r²SCAN+rVV10 gives Lu3Ir (space group Pnma) a plasma frequency maximized over polarization directions of 2.24 eV and a range of the plasma energy ħω_p over all directions (highest minus lowest) of 0.15 eV. DFT (PBEsol) predicts that ErSc3O6 (space group Ibca) has a low-frequency dielectric constant of 17. r2SCAN meta-GGA predicts that TlSb(AsO4)2 (space group P-3) has a mass per unit volume of 5.32 g/cm^3, an energy above the lowest-energy combination of other phases of -1 meV atom⁻¹ and a cohesive energy (E_coh) of 4.09 eV per atom. r²SCAN+rVV10 gives Cs3BN2 (space group P2_1/c) a volume of 26 Å³ per atom. In the lab, AgAlS2 (I-42d) shows a volume of 20.80 Å³/atom (diffraction). HSE06+D3 predicts that chalcopyrite AgAlS2 has a volume of 21 Å³ per atom. HSE06 hybrid DFT predicts that Sn2SeBr2 (space group R-3m) has a calculated band gap of 1.2 eV. r2SCAN meta-GGA predicts that TaNb4Te4 (space group P-1) has an rms group velocity of electrons at the Fermi energy of 2.53 10⁵ m/s. In the lab, SbSeI (Pnma) shows a density of 5.8 g/cm³ (single crystal). r²SCAN+rVV10 predicts that SbSeI (space group Pnma) has a mass per unit volume of 5.67 g/cm^3, an energy above the lowest-energy combination of other phases of -42 meV atom⁻¹ and a cohesive energy (E_coh) of 2.68 eV per atom. DFT (PBEsol) gives SrGaSi (space group P-6m2) an ω_log of 4.5 meV, a London penetration depth λ_L in the clean limit of 80 nm, a clean-limit coherence length of 31 nm, a superconducting gap variation over the Fermi surface of 27 % and a λ⟨ω²⟩ of 162 meV². Boltzmann equation in PET-OMat, on a structure that the potential relaxed and DFT didn't predicts that DyScOS2 (space group Pnma) (temperature: 300) has an orientationally averaged κ_ph at room temperature from the BTE with MLIP force constants of 3.61 W/(m K), a κ_L along the highest-κ_L direction (BTE, MLIP, 300 K) of 6.00 W/(m K), a κ_L along the lowest-κ direction at room temperature (MLIP, BTE) of 1.87 W/(m K), an anisotropy factor κ_lat(max)/κ_lat(min) at room temperature from the BTE with MLIP force constants of 3.20, a mean phonon thermal conductivity κ_ph at room temperature for isotopically pure material (Boltzmann transport, machine-learned force field) of 3.62 W/(m K) and a MLIP-BTE average phonon linewidth normalized by frequency at room temperature of 1.7 %. r2SCAN meta-GGA gives RuCu2AlSi (space group P4/nmm) a mass per unit volume of 7.66 g/cm^3, an energy above the lowest-energy combination of other phases of 39 meV atom⁻¹, a cohesive energy (E_coh) of 4.86 eV per atom and a density of states at the Fermi energy of 0.22 per eV per atom. r2SCAN meta-GGA gives Li6AuZn (space group Fm-3m) a formation energy from the elements of -0.2 eV per atom. linear response in r²SCAN predicts that RbIrAs (space group P4/nmm) has an electron-phonon coupling constant of 0.33. the Bethe-Salpeter equation (on r²SCAN's bands) gives VSbO4 (space group P2_1/m) (gap: G0W0) a BSE binding energy of the lowest singlet exciton of 0.610 eV, an energy offset ΔE of the lowest optically bright exciton from the lowest singlet state of 0.000 meV, an energy of the first non-dark singlet exciton relative to the lowest singlet of 0.000 meV, a total oscillator strength density of the lowest-lying bright exciton of 0.66 per nm³, an oscillator strength f of the lowest-energy bright exciton, maximized over light polarization of 2.0 per nm³ and a singlet–triplet exchange splitting of the lowest exciton of 132.0 meV. r²SCAN+rVV10 predicts that In4Sn (space group R-3m) has a minimum directional plasma frequency of 8.02 eV, a plasma frequency maximized over polarization directions of 8.27 eV, an rms group velocity of electrons at the Fermi energy of 12.17 10⁵ m/s, a ρλ product of 9.6 10⁻¹⁶ Ω m², a resistivity × electron MFP, best axis of 9.0 10⁻¹⁶ Ω m² and a ρ × λ (worst-case axis) of 10.8 10⁻¹⁶ Ω m². r²SCAN+rVV10 gives RbNbO3 (space group P4mm) a mass per unit volume of 5.54 g/cm^3, an energy above the lowest-energy combination of other phases of -56 meV atom⁻¹ and a cohesive energy (E_coh) of 5.99 eV per atom.